Formula, Symmetry, Case, Method, Remark, Result, lab value
NbMoS4 (niobium molybdenum sulfide), P-3m1, -, LDA, doubtful: it includes the strain energy of another functional's geometry, enthalpy of formation -1.15 eV/atom, -
beta-Sn3N4, P63/m, started as P63, PBEsol, -, crystallographic density Dx 5.897 g/cm³; average distance from each atom to its closest neighbor 2.030 Å; unit-cell parameter a 8.831 Å; lattice parameter c 3.436 Å; minimum nearest-neighbour distance for Sn 2.025 Å, "Sn3N4 (γ, spinel, Fd-3m): density = 7.42 g/cm³"
Rh-Co-Ni compound RhCo2Ni, Pmm2, -, PBEsol, -, net magnetization 1.25 μ_B/atom, -
Sb2Te3, Pnma, +1% biaxial strain in the (100) plane, PET-OMat-S+D3(BJ) (machine-learned potential), -, average volume per atom 32.1 Å³ per atom, "unstrained Sb2Te3 (R-3m): volume = 31.97 Å³/atom (302 K, diffraction)"
Co1 Fe1 Se1 Te1, Pmm2, biaxially strained by -0.75% in the (001) plane, RPBE, -, DOS near EF (about ±0.2 eV) 0.554 states/eV per atom; mean carrier speed at the Fermi energy 3.188 10⁵ m/s, -
Al2S3 (aluminum sulfide), Cc, -, PBE, -, lowest q = 0 optical phonon frequency ν_opt (minus sign if imaginary) 77.97 cm-1, -
ordered Hf0.5Zr0.5O2, P-4m2, -, r2SCAN, -, enthalpy of formation -3.83 eV/atom, -
Sb1 Se4 V1, P-6m2, -, PBE+D3(BJ), -, crystallographic density Dx 6.083 g/cm³; average distance from each atom to its closest neighbor 2.654 Å; unit-cell parameter a 3.462 Å; lattice parameter c 12.85 Å; average nearest-neighbor distance at the 6-coordinate Sb site 2.778 Å, -